Calculated properties

formula & space group & system & experiment & theory & remark & result \\
\hline
cubic H$_{2}$Sr & Fm$\bar{3}$m, No. 225 & - & H2Sr (Pnma): volume = 14.93 Å³/atom (293 K, diffraction) & DFT-r2SCAN & - & volume 16.8 Å³/atom \\
trigonal As$_{2}$Ga$_{3}$P & P3m1, No. 156 & -0.75% biaxial strain in the (0001) plane & - & HSE06@PBE & - & calculated band gap 1.37 eV \\
trigonal Ga$_{3}$P$_{2}$Sb & P3m1, No. 156 & - & - & DFT (LDA) & - & formation energy -0.26 eV/atom \\
B27 SiTi & - & - & - & DFT-PBEsol & - & volume 14.5 Å³/atom \\
orthorhombic ordered SnHf$_{0.5}$Ti$_{0.5}$O$_{3}$ & Amm2, No. 38 & +1.2% uniaxial strain along [001] & - & revPBE & - & calculated band gap 1.99 eV \\
trigonal C$_{3}$GeSn$_{4}$ & P3m1, No. 156 & - & - & DFT (LDA) & - & volume 17.7 Å³/atom \\
tetragonal C$_{2}$HfNb & P4/mmm, No. 123 & - & - & DFT-PBE & - & density 10.32 g/cm³; mean distance to the nearest neighbour 2.278 Å; lattice constant a 3.230 Å; lattice constant c 4.557 Å; mean distance from the Hf site to its 6 nearest neighbours 2.282 Å \\
monoclinic Ge$_{2}$Ni$_{3}$PdSi$_{2}$ & Pm, No. 6 & at 7.5 GPa & - & CHGNet 0.3.0 (machine-learned potential) & doubtful: it relaxed to a cell whose proportions differ from the given one's by over 8% & volume 13.0 Å³/atom \\
cubic Fe$_{3}$Si & Pm$\bar{3}$n, No. 223 & - & Fe3Si (Fm-3m): saturation moment per atom = 1.2 μB (saturation magnetization) & DFT-PBEsol & - & net magnetic moment 1.58 μB/atom \\
InSb-I & - & - & a = 6.48 Å (300 K), density = 5.78 g/cm³ (300 K) & DFT-PBEsol & - & lattice constant a 6.522 Å; density 5.664 g/cm³; mean distance to the nearest neighbour 2.824 Å; shortest distance from In to another atom 2.824 Å \\
orthorhombic BaO$_{6}$SnTi$_{2}$ & Imm2, No. 44 & - & - & DFT-PBEsol & - & volume 12.7 Å³/atom \\
tetragonal AgAlCo & I4mm, No. 107 & -0.8% uniaxial strain along [001] & - & DFT-r2SCAN & doubtful & density of states within about 0.2 eV of the Fermi level 0.445 states/eV per atom \\
rhombohedral GeMo$_{3}$Ta$_{3}$Zn & R3, No. 146 & +0.8% uniaxial strain along [0001] & - & PET-OMAD-S (machine-learned potential) & - & energy relative to the unstrained cell 0.627 meV/atom; uniaxial stress, positive in tension 1.631 GPa \\
orthorhombic In$_{3}$P$_{2}$Sb & Imm2, No. 44 & - & - & PET-OMat-S (machine-learned potential) & - & volume 29.5 Å³/atom \\
C14 Laves phase Fe$_{2}$Nb & P6$_{3}$/mmc, No. 194 & - & - & DFT-PBEsol & doubtful & volume 12.4 Å³/atom \\
rhombohedral Si$_{11}$Sn & R3, No. 146 & +1.5% biaxial strain in the (0001) plane & - & DFT (LDA) & - & lattice constant a 6.787 Å; lattice constant c 19.07 Å; density 2.801 g/cm³; mean distance to the nearest neighbour 2.369 Å; shortest distance from Sn to its first shell of neighbours 2.537 Å; longest distance from Sn to its first shell of neighbours 2.554 Å \\
InAlSb2 & P-4m2 & -2.25% biaxial strain in the (001) plane, other dimensions held & - & MACE-MPA-0 (machine-learned potential) & - & energy relative to the unstrained cell 11.03 meV/atom; mean in-plane stress, positive in tension -2.521 GPa \\
tetragonal InLiO$_{2}$ & I4$_{1}$/amd, No. 141 & +1.2% biaxial strain in the (100) plane & - & HSE06@PBE & - & calculated smallest direct gap 3.969 eV \\
β-Sc & - & - & Sc (P63/mmc): volume = 24.81 Å³/atom (diffraction) & DFT-PBE & - & volume 24.8 Å³/atom \\
monoclinic NbSe$_{2}$SnTe$_{2}$ & P2/m, No. 10 & -1.5% biaxial strain in the (001) plane & - & PBE+D3(BJ) & - & longest distance from Te to its first shell of neighbours 2.978 Å; strain normal to the (001) plane 0.796 % \\
orthorhombic ordered Hf$_{0.5}$Zr$_{0.5}$NbO$_{4}$ & Amm2, No. 38 & -1% biaxial strain in the (001) plane & - & PET-MAD-S 1.6 (machine-learned potential) & - & energy relative to the unstrained cell 3.901 meV/atom; mean in-plane stress, positive in tension -5.851 GPa \\
cubic perovskite Br$_{3}$CsPb & - & - & - & HSE06@PBE & - & calculated smallest direct gap 1.950 eV \\
rhombohedral Al$_{2}$BiLuO$_{6}$ & R3, No. 146 & - & - & DFT-PBE & - & lattice constant a 5.342 Å; lattice constant c 13.20 Å; density 8.153 g/cm³; mean distance to the nearest neighbour 1.986 Å \\
orthorhombic FeLu$_{2}$O$_{4}$ & Cmce, No. 64 & - & - & PBE+U & - & formation energy -3.15 eV/atom \\